First-principles data

Task: estimate the DFT-r2SCAN result for InGa3PNSb2 (Pmm2).
Answer: volume per atom 22.7 Å³ per atom

Task: estimate the DFT-r2SCAN result for MgSc3Au2 (P4/mmm).
Answer: volume per atom 20.6 Å³ per atom

Q: What does MACE-MPA-0 (machine-learned potential) give for TiTa2Fe3 (P4/mmm)?
A: The incompressibility is 196 GPa.

Q: What does DFT (LDA) give for C10H8Br2F2N2Pd (P-1) (at 0.5 GPa) (remark: doubtful)?
A: The hole eff. mass (directional harmonic avg.) is 2.704 m_0.

Q: What does r2SCAN+D3(BJ) give for antimony trifluoride (P6_3) (at a pressure of 4 GPa)?
A: The volume per atom is 14.0 Å³ per atom.
Measurements on SbF3 (Ama2) at ambient pressure find a volume of 16.76 Å³/atom (diffraction).

Q: What does DFT-PBEsol give for Cr (P63/mmc)?
A: The volume per atom is 11.4 Å³ per atom.
Experiment gives Cr (Im-3m) a volume of 11.99 Å³/atom (diffraction).

Q: What does DFT-r2SCAN give for Cu2ZnPbS2Se2 (Fmm2)?
A: The volume per atom is 22.2 Å³ per atom.

Task: estimate the DFT-PBEsol result for Y6Ga2CN (P4/mmm).
Answer: ΔH_f -0.82 eV per atom

Q: What does rev-vdW-DF2 give for 1T-platinum diselenide (+3.38% shear deformation between [1-100] and [11-20])?
A: The D(E) averaged from about 0.2 eV below to about 0.2 eV above E_F is 0.282 states/eV per atom, the Fermi velocity averaged over the Fermi surface is 4.337 10⁵ m/s, the energy difference ΔE with respect to the unstrained lattice is 4.293 meV/atom and the tangential stress is 1.984 GPa.

Q: What does DFT-HSE06 give for Sr2Ir2GeSi (P4mm)?
A: The calculated electronic band gap is 0.00 eV.

Q: What does AM05 give for Ca2Ni2O5 (P4/mmm) ((110)-plane biaxial strain: +1.2%)?
A: The D(E) averaged from about 0.2 eV below to about 0.2 eV above E_F is 0.707 states/eV per atom.

Task: estimate the vdW-DF3-opt2 result for La2Cr2CSi2 (I4/mmm).
Answer: volume per atom 18.0 Å³ per atom

Task: estimate the SevenNet-0 (machine-learned potential) result for MnAl5 (P-62m) (remark: without LO-TO splitting).
Answer: highest-frequency Γ mode without LO–TO splitting 327 cm-1

Task: estimate the DFT-PBEsol result for CuAg3V4O12 (Immm) ((001)-plane biaxial strain: -3%).
Answer: lattice parameter a 7.118 Å, unit cell dimension b 7.119 Å, c 7.630 Å, mass per unit volume 6.725 g/cc, average nearest-neighbor distance 1.935 Å and smallest first-neighbour distance of copper 1.961 Å

Q: What does AM05 give for Ni3C (P6322) (remark: doubtful: it includes the strain energy of another functional's geometry)?
A: The ΔH_f is 0.02 eV per atom.
In the lab, Ni3C (R-3c) shows a formation enthalpy of 9.2 kcal/mol (298 K).

Q: What does DFT-PBEsol give for GaSiSbN4 (R3)?
A: The CBM effective mass is 0.33 m_0.

Task: estimate the WC result for CuCr5Se8 (F-43m).
Answer: D(E) averaged from about 0.4 eV below to about 0.4 eV above E_F 0.306 states/eV per atom, DOS spin polarization near E_F 93.53 % and maximum local spin moment 3.481 Bohr magnetons

Task: estimate the sX-LDA result for HNiOF (R3m) (parallel spins).
Answer: maximum local spin moment 1.808 Bohr magnetons

Q: What does r2SCAN+rVV10 give for AuAl (P2_1/m) (ε_[001] = +1.5%, uniaxial)?
A: The calculated electronic band gap is 0.00 eV.
Experimentally, unstrained AuAl (monoclinic B31, P21/m) has a band gap of 0 eV (metallic, no gap).

Q: What does DFT-PBEsol give for Sc2AgCu2 (I4/mmm)?
A: The volume per atom is 16.5 Å³ per atom.

Q: What does DFT-PBEsol give for CuAuBiSn2 (P3m1)?
A: The mass per unit volume is 10.19 g/cc, the average nearest-neighbor distance is 2.718 Å, the lattice parameter a is 4.095 Å, the c is 7.932 Å and the average nearest-neighbor distance at the 11-coordinate Bi site is 3.474 Å.

Q: What does DFT-r2SCAN give for Li2MgI4 (Cmmm)?
A: The volume per atom is 30.8 Å³ per atom.

Task: estimate the HSE06+D3(BJ) result for Sc2Si4O11 (P-1) (-1.6% uniaxial strain along [100]).
Answer: calculated electronic band gap 5.96 eV

Task: estimate the DFT (LDA) result for W2MoTiTe8 (P3m1).
Answer: calculated electronic band gap 0.00 eV

Task: estimate the rev-vdW-DF2 result for epsilon-molybdenum trioxide (remark: doubtful).
Answer: hole eff. mass (directional harmonic avg.) 1.744 m_0

Task: estimate the GAM result for LaMoN3 (P2_1/m) ((001)-plane biaxial strain: -1%) (remark: doubtful).
Answer: hole eff. mass (directional harmonic avg.) 1.606 m_0

Q: What does DFT-PBEsol give for CaCu4In (F-43m) ((110)-plane biaxial strain: +3%)?
A: The D(E) averaged from about 0.2 eV below to about 0.2 eV above E_F is 0.467 states/eV per atom, the energy difference ΔE with respect to the unstrained lattice is 13.52 meV/atom and the mean in-plane stress σ_∥ (positive = tensile) is 4.655 GPa.

Task: estimate the DFT-PBEsol result for AlSiO3 (P-31m) (+1.5% biaxial strain in the (0001) plane, other dimensions held).
Answer: calculated minimum vertical band gap 4.919 eV

Q: What does DFT (LDA) give for Pb2SnSiAs4 (I-42m)?
A: The D(E) averaged from about 0.2 eV below to about 0.2 eV above E_F is 0.459 states/eV per atom.

Q: What does DFT-r2SCAN give for Sc2CuC2 (C2/m) (ε_[001] = -3%, uniaxial)?
A: The lattice parameter a is 10.34 Å, the unit cell dimension b is 4.692 Å, the c is 6.375 Å, the mass per unit volume is 4.327 g/cc, the average nearest-neighbor distance is 2.032 Å and the smallest first-neighbour distance of scandium is 2.181 Å.

Q: What does MS2 give for ZrAg3S4 (P-43m)?
A: The calculated electronic band gap is 0.00 eV.

Q: What does DFT-PBEsol give for Co3Cu (Pmmn)?
A: The calculated electronic band gap is 0.00 eV.